The (010) surface of BiSI [Pnma] (6.2 Å film) was studied in r2SCAN meta-GGA, where its electron affinity (EA) equals 3.98 eV. When BiSI (Pnma) is measured, the electron affinity is 4.3 eV (film, nanostructure, UPS ionisation energy minus optical gap). α-CsSnI3 [Pm-3m] was studied in PET-OMat-S (machine-learned potential), where its volume equals 50.0 Å3/atom. Experimentally, CsSnI3 (Pnma) has a volume of 43.59 Å³/atom (300 K, diffraction). Fe3Ni2 [P4/mmm] was studied in optB88-vdW, where its electronic density of states near the Fermi level (within about 0.4 eV) equals 0.814 states/eV per atom, its spin polarisation of the electronic states near the Fermi level equals -35.85 % and its maximum local spin moment equals 2.654 μB. Measurements on Fe0.6Ni0.4 (alloy, Fm-3m) find an ordered moment of 2.44 μB (polycrystal, for Fe, 298 K, disordered, neutron scattering). The (11-20) surface of Li2Zn2PAs [R3m] (4.1 Å film) was studied in DFT (PBE), where its γ_surf equals 0.44 J m-2.